{"compound": "zircon LuVO4", "method": "revPBE+D3", "remark": "without LO-TO splitting", "top zone-centre optical mode [cm-1]": 898, "measured": "highest zone-centre phonon 900 cm⁻¹ (single crystal, polarized micro-Raman spectroscopy)"}
{"compound": "NaB15", "space_group": "Imma", "method": "r2SCANh", "heat of formation [eV per atom]": -0.07}
{"compound": "LiCu3TiS4", "space_group": "P-43m", "method": "r2SCAN0", "calculated smallest valence-to-conduction band separation at the same k-point [eV]": 3.94}
{"compound": "CuSO4", "space_group": "Pnma", "method": "PBE", "spin moment at the Cu site [μB]": 0.58, "measured": "ordered moment 1 μB (for Cu, roughly, by neutron diffraction)"}
{"compound": "pyrochlore Y2Ti2O7", "system": "using the r²SCAN-relaxed structure", "method": "HSE06 with spin-orbit coupling", "calculated VBM–CBM gap [eV]": 4.50}
{"compound": "K2PdSe10", "space_group": "Pbam", "method": "r2SCAN", "a [Å]": 8.482, "b [Å]": 16.718, "cell length c [Å]": 11.178}
{"compound": "brownmillerite Ca2Fe2O5", "method": "optB86b-vdW", "remark": "in its own antiferromagnetic order", "magnetization M [Bohr magnetons per atom]": 0.00}
{"compound": "K2WO4", "space_group": "C2/m", "method": "vdW-DF-cx", "volume per atom [Å^3/atom]": 18.4, "measured": "volume 18.36 Å³/atom (diffraction)"}